Calculated properties

Task: estimate the GGA-PBEsol result for the hafnium tantalum molybdenum germanide Hf4TaMo3Ge4 (Pm).
Answer: V/N 17.0 Å³ per atom

Task: estimate the SevenNet-0 (machine-learned potential) result for intermetallic CaLaPdAu (F-43m).
Answer: V/N 24.9 Å³ per atom

Q: What does PET-OMat-S (machine-learned potential) give for intermetallic Ta4NbW (P4/mmm)?
A: The V/N is 17.9 Å³ per atom.

Q: What does PET-OMAD-S (machine-learned potential) give for Hf2CuAuZn8 (Immm)?
A: The V/N is 15.0 Å³ per atom.

Task: estimate the GGA-PBEsol result for intermetallic Hf4Zr3ScAl12 (P1).
Answer: V/N 18.1 Å³ per atom

Task: estimate the r²SCAN result for intermetallic Ca2Ag2Al3Ga3 (C2).
Answer: V/N 19.9 Å³ per atom

Q: What does PET-OMat-S (machine-learned potential) give for La3Ga6SiGe5 (R3)?
A: The V/N is 23.1 Å³ per atom.

Q: What does HSE06 give for the nickel indium tin antimonide Ni6In2Sn3Sb (Pmm2)?
A: The V/N is 16.9 Å³ per atom.

Q: What does PBEsol+D3 give for the barium strontium aluminum oxide Ba2SrAlO (P4/mmm)?
A: The V/N is 29.5 Å³ per atom.

Task: estimate the LDA result for SrWO4 (P2/c).
Answer: V/N 13.3 Å³ per atom

Task: estimate the r²SCAN result for MgLa3Pt2AuIn2 (Amm2).
Answer: V/N 24.3 Å³ per atom

Task: estimate the GGA-PBEsol result for the cesium cadmium lead oxide Cs2CdPbO4 (P2/m).
Answer: V/N 17.6 Å³ per atom

Q: What does GGA-PBEsol give for ordered Mg0.75Cd0.25Pt (Fmmm)?
A: The V/N is 15.7 Å³ per atom.

Q: What does SevenNet-l3i5 (machine-learned potential) give for BaLa3TeS3 (Imma)?
A: The V/N is 29.4 Å³ per atom.

Task: estimate the r²SCAN result for BaAlP2O8 (P-3m1).
Answer: V/N 13.5 Å³ per atom

Task: estimate the WC result for the lithium copper tantalum selenide LiCu2TaSe4 (P-42m).
Answer: V/N 24.7 Å³ per atom

Task: estimate the SevenNet-l3i5 (machine-learned potential) result for the tantalum vanadium germanide TaVGe (P-62m).
Answer: V/N 15.3 Å³ per atom

Q: What does GGA-PBEsol give for Ba2CaScTi2O9 (P-3m1)?
A: The V/N is 12.7 Å³ per atom.

Task: estimate the SevenNet-0+D3(BJ) (machine-learned potential) result for ordered SnS1.5Se0.5 (P-1).
Answer: V/N 23.3 Å³ per atom

Q: What does SG4 give for Cd2Ga8Sb8TeS (Pm)?
A: The V/N is 28.5 Å³ per atom.

Task: estimate the MACE-MPA-0+D3(BJ) (machine-learned potential) result for BaPtO3 (C2/m).
Answer: V/N 15.6 Å³ per atom

Task: estimate the GGA-PBEsol result for ordered Ge0.2Si0.8 (I41/amd).
Answer: V/N 20.5 Å³ per atom

Q: What does SevenNet-0 (machine-learned potential) give for MgZr3Ir2NiAl2 (Amm2)?
A: The V/N is 17.6 Å³ per atom.

Experimentally, ZnGeP2 (I-42d) has a volume of 20.05 Å³/atom (diffraction).
Task: estimate the HSE06 result for ZnGeP2 (zinc germanium phosphide) (C2).
Answer: V/N 20.1 Å³ per atom

Task: estimate the r²SCAN result for HfTi3Cr2Si4 (Amm2).
Answer: V/N 14.5 Å³ per atom

Task: estimate the GGA-PBEsol result for Y6Pb3GeSi4 (P1).
Answer: V/N 23.1 Å³ per atom

Task: estimate the GGA-PBEsol result for Al3N2As (Cmc21).
Answer: V/N 13.4 Å³ per atom

Task: estimate the PET-MAD-S 1.6 (machine-learned potential) result for the lead bismuth bromide Pb2BiBr (R-3m).
Answer: V/N 35.7 Å³ per atom

Task: estimate the r²SCAN result for intermetallic TaW8 (I4/mmm).
Answer: V/N 16.2 Å³ per atom

Q: What does GGA-PBEsol give for In4TiVF2Cl8 (I4/mmm)?
A: The V/N is 25.3 Å³ per atom.

Q: What does MACE-MPA-0 (machine-learned potential) give for intermetallic HfPdCu (P4/mmm)?
A: The V/N is 16.3 Å³ per atom.

Task: estimate the LDA result for SnSSe (Pmc21).
Answer: V/N 23.0 Å³ per atom